First-principles data

Experiment gives PtPb (P63/mmc) a formation enthalpy of -69.39 kJ/mol, or -0.3596 eV/atom (high-temperature direct synthesis calorimetry). At the vdW-DF-cx level, NiAs-type PtPb shows an E_form of -0.18 eV atom⁻¹.
Experimentally, SrCN2 (phase not stated) has a formation enthalpy of -72.5 kcal/mol (298 K). According to MS2, β-SrCN2 has an E_form of -0.81 eV atom⁻¹.
Measurements on AuSn (P63/mmc) find a formation enthalpy of -30.51 kJ/mol (273 K, liquid-metal solution calorimetry). At the PBE level, δ-AuSn shows an E_form of -0.18 eV atom⁻¹.
At the PBE level, galenobismutite (PbBi2S4) (remark: it relaxed far from the starting structure) shows an E_form of -0.42 eV atom⁻¹.
Experimentally, SrPbO3 (Pnma) has a formation enthalpy of -949.4 kJ/mol (powder, 298.15 K, isoperibol solution calorimetry in 6M HCl). According to PBE0, orthorhombic SrPbO3 [Pnma] has an E_form of -1.73 eV atom⁻¹.
According to LAK, orthorhombic ZnGeN2 [Pna21] has an E_form of -0.32 eV atom⁻¹.
In the lab, Ti2Ga (P63/mmc) shows a formation enthalpy of -117 kJ/mol (give or take 0.015, by high-temperature direct synthesis calorimetry). At the AM05 level, Ti2Ga [P63/mmc] shows an E_form of -0.44 eV atom⁻¹.
According to BEEF-vdW, Ba6BiB3S12 [P21/c] has an E_form of -1.50 eV atom⁻¹.
At the HSE06+D3 level, Cd4P2I3 [Pbca] shows an E_form of -0.40 eV atom⁻¹.
According to B3LYP, Pb2Nb2O3(SeO3)4 [C2/c] has an E_form of -1.56 eV atom⁻¹.
At the r²SCAN0 level, GdVO4 [I41/amd] shows an E_form of -3.29 eV atom⁻¹.
At the PBE level, CeB4 [P4/mbm] shows an E_form of -0.62 eV atom⁻¹.